DFT (r2SCAN) predicts that Nb₃HfS₂ (Pmma) has a density of 7.90 g/cm³, a cohesive energy of 6.19 eV/atom and a states at Fermi level of 0.424 per eV per atom.

DFT (r2SCAN) predicts that Ni₃Fe₂MgSb₃ (P3m1) has a net magnetic moment of 0.00 μB per atom.

DFT (r2SCAN) predicts that Er2Al3N5 (Cmc21) has a volume of 12.7 Å³ per atom.

DFT (r2SCAN) gives Al₄Fe₈Y (I4/mmm) a volume of 14.0 Å³ per atom.

DFT (r2SCAN) gives Al₃Co₈Fe₄P (P4/mmm) a computed band gap of 0.00 eV.

DFT (r2SCAN) predicts that the (211) surface plane of AlFeIr₂ (Fm3̄m) has a surface energy of 2.53 J/m².

r²SCAN+U gives brannerite-type zinc metavanadate a computed band gap of 2.64 eV. Measurements on it find a band gap of 2.09 eV (powder, diffuse reflectance).

r²SCAN+rVV10 predicts that Mg₃Rb₂GeP₄ (C222) has a formation energy of -0.65 eV per atom.

DFT (r2SCAN) predicts that the (011̄2) surface plane of SnAt₂ (P3̄m1) has a surface energy of 0.10 J/m².

DFT (r2SCAN) predicts that HfInAuF₆ (P1̄) has a density of 7.75 g/cm³, an energy above competing phases of 43 meV/atom, a cohesive energy of 5.02 eV/atom and a states at Fermi level of 0.05 per eV per atom.

DFT (r2SCAN) gives Be₄ZnMgN₄ (C2/m) a density of 3.96 g/cm³ and a cohesive energy of 4.73 eV/atom.

PBEsol+DMFT at 600 K with a fixed double counting, paramagnetic gives B2 MnV a paramagnet's gap by DMFT of 0.0 eV, a mass enhancement by DMFT of 1.33, an electronic heat capacity coefficient γ by DMFT, per formula unit of 2.6 mJ/(mol K²), a largest instantaneous local moment along one axis by DMFT of 1.98 μB and a paramagnet's largest lasting local moment along one axis by DMFT of 0.19 μB.